Compound; Symmetry; Theory; Volume [Å³/atom]; measured
rhombohedral Li2MnWO6; R3; r2SCAN+U; 9.4; -
orthorhombic Y3GaO6; Cmc21; HSE06 hybrid DFT; 13.2; -
tetragonal Fe2Co; I4/mmm; r2SCAN meta-GGA; 11.5; -
tetragonal Mg3ZrCu2; P4/nmm; r2SCAN meta-GGA; 18.1; -
orthorhombic Tl2Ag2SnTe4; Ibam; r2SCAN+rVV10; 31.6; -
tetragonal Ba2TiSnN4; P4/nmm; r2SCAN meta-GGA; 16.9; -
orthorhombic Rb2PbO3; Cmcm; DFT (PBE); 21.4; Rb2PbO3 (Cmc21): volume 20.34 Å³/atom (diffraction)
RbTl4F5; I-4; PBE0; 23.2; -
monoclinic BaMg(CO3)2; P21/m; r2SCAN meta-GGA; 11.9; BaMg(CO3)2 (R32): volume 12.21 Å³/atom (diffraction)
AuSnAs; C2; r2SCAN meta-GGA; 25.2; -
tetragonal Cs3PtO4; I4/mmm; r2SCAN+rVV10; 22.3; -
orthorhombic Pb2MnF6; Imm2; r2SCAN+U; 15.1; -